First-principles data

| compound | symmetry | theory | volume [Å³/atom] | experimental value |
|---|---|---|---|---|
| Pb3BeF8 | R3 | r2SCAN+rVV10 | 15.7 | - |
| RbNa$_2$Au$_3$P$_2$ | R$\bar{3}$m | r2SCAN+rVV10 | 23.2 | - |
| InTa$_2$S$_4$ | Cm | DFT-r2SCAN | 22.2 | - |
| MnAsO$_4$ | I4$_1$md | r2SCAN+rVV10 | 9.7 | MnAsO4 (P21/c): volume = 11.89 Å³/atom (293 K, diffraction) |
| AuTe2Cl | Cmcm | r2SCAN+rVV10 | 26.7 | volume = 26.16 Å³/atom (diffraction) |
| GdRuAl | Cmcm | DFT-r2SCAN | 18.6 | - |
| Li$_2$RhH$_2$ | I4/mmm | DFT-r2SCAN | 9.0 | - |
| H$_2$OF$_3$ | C2 | r2SCAN+rVV10 | 10.2 | - |
| Sc$_2$CuC | P6$_3$/mmc | DFT-PBE | 16.0 | - |
| CaSnAs | Pnma | DFT-r2SCAN | 26.2 | - |
| NaGeNbO$_5$ | P2$_1$/c | r2SCAN+rVV10 | 12.7 | volume = 12.87 Å³/atom (diffraction) |
| LiSnAs | Pca2$_1$ | DFT-r2SCAN | 21.9 | - |